HSE06 hybrid DFT gives BaGa2Te4 (Cccm) a computed band gap of 1.35 eV.
DFT (PBEsol) predicts that Hg<sub>2</sub>SnGeAsP<sub>3</sub> (P1) has a bulk modulus of 67 GPa.
Experiment gives Sc2O3 (Ia-3) a volume of 11.92 Å³/atom (diffraction). HSE06 hybrid DFT gives Sc2O3 (Pbcn) a volume of 11.3 Å³ per atom.
HISS gives In3GaSe3S (Cm) (+1.5% uniaxial strain along [001], other dimensions held) a computed smallest direct gap of 1.586 eV.
BEEF-vdW gives Zr5Mo (C2/m) a volume of 21.8 Å³ per atom.
Measurements on unstrained HfO2 (monoclinic, P21/c) find a smallest direct gap of 5.61 eV (powder, 300 K, diffuse reflectance). r2SCAN meta-GGA gives monoclinic HfO2 (P21/c) (-3.6% uniaxial strain along [100], other dimensions held) a computed smallest direct gap of 4.772 eV.
DFT (PBEsol) predicts that Cs4Li4PoTe3 (I4mm) has a computed band gap of 2.13 eV.
r2SCAN meta-GGA gives C15 TaV2 (Fd-3m) (+1.6% biaxial strain in the (111) plane, other dimensions held) (remark: without LO-TO splitting) a highest zone-center phonon frequency of 337 cm⁻¹.
DFT (PBEsol) gives Mo<sub>3</sub>Ni<sub>2</sub> (C2/m) a density of states within about 0.2 eV of the Fermi level of 0.519 states/eV per atom.
HSE06 hybrid DFT predicts that HfMoGe (Pnma) (+4.5% biaxial strain in the (100) plane, other dimensions held) has a density of states within about 0.4 eV of the Fermi level of 0.354 states/eV per atom, an energy relative to the unstrained cell of 82.99 meV/atom and a mean in-plane stress, positive in tension of 15.65 GPa.
SOGGA gives RbMgAuSe<sub>2</sub> (Cmme) a computed band gap of 1.92 eV.
r2SCAN+D3(BJ) predicts that Sn<sub>2</sub>TiS<sub>2</sub>Se<sub>4</sub> (P-3m1) (-1.5% equibiaxial strain in (0001)) has a lattice constant a of 3.646 Å, a lattice constant c of 18.33 Å, a density of 5.235 g/cm³, a mean distance to the nearest neighbour of 2.600 Å, a shortest distance from Se to its first shell of neighbours of 2.662 Å and a longest distance from Se to its first shell of neighbours of 2.663 Å.
r2SCAN meta-GGA predicts that Ga<sub>2</sub>AlP<sub>2</sub>As (Cm) has a mean electronic relative permittivity of 9.163 and a long-wavelength refractive index (mean over directions) of 3.027.
SG4 predicts that FrRbSe<sub>3</sub>S (Cm) has a formation energy of -0.54 eV per atom.
DD-r2SCANH gives InAlPAs (P3m1) (at 1 gigapascals) a computed smallest direct gap of 2.268 eV.
PET-OMAD-S (machine-learned potential) gives Al2GaInO6 (R-3) (uniaxial [0001] strain of +0.5%) an energy relative to the unstrained cell of 0.210 meV/atom and a uniaxial stress, positive in tension of 1.233 GPa.
DFT-LDA predicts that Na<sub>2</sub>PdH<sub>6</sub> (Fm-3m) has a lowest optical phonon at the zone centre (negative if imaginary) of 152.2 cm⁻¹, a mean electronic relative permittivity of 3.886, a long-wavelength refractive index (mean over directions) of 1.971 and a birefringence (extraordinary less ordinary index) of 0.000.
DFT (PBEsol) gives MgHg<sub>2</sub>ZnS<sub>4</sub> (P3m1) a bulk modulus of 62 GPa.
DFT (PBEsol) gives Ca<sub>2</sub>PH (P-3m1) a lowest optical phonon at the zone centre (negative if imaginary) of -416.2 cm⁻¹.
r2SCAN meta-GGA gives Na<sub>2</sub>HgBrCl<sub>3</sub> (Amm2) a volume of 26.0 Å³ per atom.
r2SCAN meta-GGA predicts that ZrVMo (P3m1) has a resistivity times mean free path, ρλ (in the basal plane) of 10.15 10⁻¹⁶ Ω m² and a resistivity times mean free path, ρλ (along c) of 6.193 10⁻¹⁶ Ω m².
WC gives delafossite AgInO<sub>2</sub> (-3% [11-20] uniaxial strain, lateral dimensions fixed) an energy relative to the unstrained cell of 7.145 meV/atom and a uniaxial stress, positive in tension of -5.277 GPa.
DFT (PBEsol) gives BeHg4SSe4 (R3m) a lowest optical phonon at the zone centre (negative if imaginary) of 17.64 cm⁻¹.
PET-OMat-S (machine-learned potential) gives Ti<sub>2</sub>Nb<sub>2</sub>C<sub>3</sub> (I4/mmm) a bulk modulus of 212 GPa.
HISS gives MgHg4S4Se (R3m) (-0.8% biaxial strain in the (0001) plane) a volume of 25.3 Å³ per atom.
HSE06 hybrid DFT predicts that SrPbCu<sub>2</sub>As<sub>2</sub> (P-3m1) has a volume of 22.1 Å³ per atom.
r2SCAN meta-GGA gives Mg<sub>2</sub>Hf<sub>3</sub>Cu (P4/mmm) a density of states within about 0.2 eV of the Fermi level of 1.017 states/eV per atom, a Drude plasma energy (mean over directions) of 4.461 eV, a Drude plasma energy (in the basal plane) of 5.258 eV, a Drude plasma energy (along c) of 2.095 eV, a resistivity times mean free path, ρλ (mean over directions) of 10.68 10⁻¹⁶ Ω m² and a resistivity times mean free path, ρλ (in the basal plane) of 7.609 10⁻¹⁶ Ω m².
r2SCAN meta-GGA predicts that CuInSO (C2/m) has a density of 5.372 g/cm³, a mean distance to the nearest neighbour of 2.004 Å, a lattice constant a of 13.00 Å, a lattice constant b of 3.587 Å, a lattice constant c of 6.085 Å and a β of the conventional cell of 99.51 °.
In the lab, Mo (Im-3m) shows a volume of 15.57 Å³/atom (diffraction). SevenNet-0 (machine-learned potential) predicts that Mo (P6/mmm) has a volume of 16.1 Å³ per atom.
WC gives MgCdSeS (P1) a volume of 25.0 Å³ per atom.
PET-MAD-S 1.6 (machine-learned potential) gives GaAl<sub>3</sub>N<sub>4</sub> (R3m) a volume of 10.7 Å³ per atom.
HSE06 hybrid DFT gives BaPtS<sub>6</sub> (P-1) (remark: doubtful) a mean electron effective mass of 0.86 electron masses.